intermetallic Ru₂CuAl₃ (space group Pmma, No. 51), (001) surface, 12.6 Å film by r2SCAN+SOC => surface energy 1.51 J/m²
intermetallic Au₂Ag₈Zn (space group C2/m, No. 12), (110) surface, 7.8 Å film by DFT (LDA) (remark: doubtful) => density of states within about 0.2 eV of the Fermi level 0.271 states/eV per atom
In₅As₂Sb₃ (space group Imm2, No. 44) by MACE-MPA-0 (machine-learned potential) => shear modulus (Hill average) 17.82 GPa, Young's modulus (Hill average) 47.04 GPa, Poisson's ratio (Hill average) 0.320, Vickers hardness (empirical estimate) 2.691 GPa, longitudinal speed of sound in a polycrystal 3.529 km/s, transverse speed of sound in a polycrystal 1.817 km/s
RbHgBr3 (space group C2/m) by PET-OMat-S (machine-learned potential) => energy of formation -1.13 eV per atom
intermetallic MnAu₉Ag₂ (space group P4/mmm, No. 123) by PBEsol+DMFT (remark: not the ground state) => largest lasting moment of a d shell in the paramagnet 3.984 μB, largest instantaneous moment of a d shell 4.060 μB
ZrCo2Al (space group Fm-3m) by DFT-HSE06 => net moment 0.26 μB per atom [experiment: saturation moment per atom 0.1975 μB]
CaSnO3 (space group Cmcm), (110) surface, 12.0 Å film by r2SCAN+D3(BJ)-ATM => electron affinity 3.65 eV
intermetallic TiRh₃ (space group Pm-3m, No. 221), As atom occupying a Ti lattice site (As_Ti), 1 in 8 by DFT-r2SCAN => substitution energy 2.00 eV
CdHg2Zn2Se5 (space group Imm2), (100) surface, 6.2 Å film by vdW-DF2 => electron affinity 4.26 eV
Y₄CNSe₂ (space group P2/m, No. 10) by DFT-HSE06 => density of states within about 0.4 eV of the Fermi level 0.221 states/eV per atom
nickel gold tin antimonide (Ni₂AuSn₂Sb₂) (space group R-3m, No. 166), (10-11) surface, 11.0 Å film by SG4 => work function 4.19 eV
sodium strontium ruthenium oxide (NaSr₃RuO₆) (space group R-3c, No. 167) by CAM-B3LYP (remark: not the ground state) => theoretical widest gap near the Fermi level 5.641 eV, theoretical gap between filled and empty levels 5.641 eV, largest spin moment on one atom 1.907 μB